First-principles data

According to GGA-PBEsol, Zn2HfSnO6 (R3) has a mean atomic volume of 11.4 Å³/atom.
At the GGA-PBE level, AlInAsSb (P3m1) shows a mean atomic volume of 29.8 Å³/atom.
At the optB86b-vdW level, AlGaBiInSb₄ (I-4) shows a mean atomic volume of 34.4 Å³/atom.
At the AM05 level, Ga₃AlH₁₂ (R-3m) shows a mean atomic volume of 12.5 Å³/atom.
According to PET-OMAD-S (machine-learned potential), GeSi₃C₃Sn (P3m1) has a mean atomic volume of 13.9 Å³/atom.
According to PBE+D3(BJ), WSSe (Cm) has a mean atomic volume of 18.7 Å³/atom.
At the PET-MAD-S 1.6 (machine-learned potential) level, Hf3Ti (Imm2) shows a mean atomic volume of 21.4 Å³/atom.
At the GGA-PBE level, Co₂SbAsS₂ (P2₁) shows a mean atomic volume of 15.7 Å³/atom.
According to PET-MAD-S 1.6 (machine-learned potential), Mg3ZnSi4N8 (P1) has a mean atomic volume of 10.5 Å³/atom.
At the GGA-PBE level, cubic dirubidium sulfide shows a mean atomic volume of 40.0 Å³/atom. When it is measured, the volume is 37.31 Å³/atom (diffraction).
At the GGA-PBE level, monoclinic hafnium dioxide (P2₁/c) shows a mean atomic volume of 11.5 Å³/atom. Experimentally, it has a volume of 11.53 Å³/atom (diffraction).
At the MACE-MPA-0 (machine-learned potential) level, NiCoB (Ima2) shows a mean atomic volume of 8.7 Å³/atom.
At the GGA-PBEsol level, PbSi₂Ge₃ (Imm2) shows a mean atomic volume of 24.2 Å³/atom.
According to GGA-PBE, antiperovskite SnCa₃O has a mean atomic volume of 23.0 Å³/atom. Experiment gives it a volume of 22.59 Å³/atom (diffraction).
At the GGA-PBEsol level, beta-trisilicon tetranitride shows a mean atomic volume of 10.6 Å³/atom. Measurements on Si3N4 (P63/m) find a volume of 10.39 Å³/atom (200 K, diffraction).
According to PET-OMAD-S (machine-learned potential), NbHfCN (P4/mmm) has a mean atomic volume of 11.3 Å³/atom.
At the MEAM (force field) level, Co₂Fe₂Mn (Immm) shows a mean atomic volume of 11.6 Å³/atom.
At the PET-MAD-S 1.6 (machine-learned potential) level, HfZrN2 (P-6m2) shows a mean atomic volume of 11.8 Å³/atom.
According to PET-OMat-S+D3(BJ) (machine-learned potential), TiBrCl (P4/nmm) has a mean atomic volume of 21.7 Å³/atom.
At the PBE+D3 level, Rb₂ClBr (P4/mmm) shows a mean atomic volume of 41.2 Å³/atom.
At the PET-OMAD-S (machine-learned potential) level, β-GaAlO₃ (C2/m) shows a mean atomic volume of 10.1 Å³/atom.
At the GGA-PBEsol level, elemental silicon shows a mean atomic volume of 20.0 Å³/atom. In the lab, it shows a volume of 20.02 Å³/atom (300 K, diffraction).
At the PET-OMat-S (machine-learned potential) level, hexagonal barium cobaltate shows a mean atomic volume of 13.6 Å³/atom. Measurements on BaCoO3 (P-6m2) find a volume of 13.11 Å³/atom (diffraction).
At the GGA-PBEsol level, GST225 (Cm) shows a mean atomic volume of 30.0 Å³/atom.
According to SevenNet-0+D3(BJ) (machine-learned potential), SbI3Cl8 (P-1) has a mean atomic volume of 32.1 Å³/atom. In the lab, SbI3Cl8 (P-1) shows a volume of 31.29 Å³/atom (diffraction).
At the SevenNet-0 (machine-learned potential) level, TiTl₂F₆ (P-3m1) shows a mean atomic volume of 17.5 Å³/atom.
At the PBE+D3(BJ) level, ZrTaTe₃S (Pm) shows a mean atomic volume of 25.3 Å³/atom.
According to GGA-PBEsol, Zn₂SSe (R3m) has a mean atomic volume of 20.8 Å³/atom.
According to GGA-PBE, Sn₂TiSiO₈ (C2/m) has a mean atomic volume of 10.9 Å³/atom.
At the GGA-PBEsol level, NiCoGe₂Si₂ (R3m) shows a mean atomic volume of 13.7 Å³/atom.
According to GGA-PBE, Ag2PbSnSe4 (C2) has a mean atomic volume of 31.4 Å³/atom.
At the r2SCAN+rVV10 level, ε-iron monosilicide (P2₁3) shows a mean atomic volume of 10.6 Å³/atom.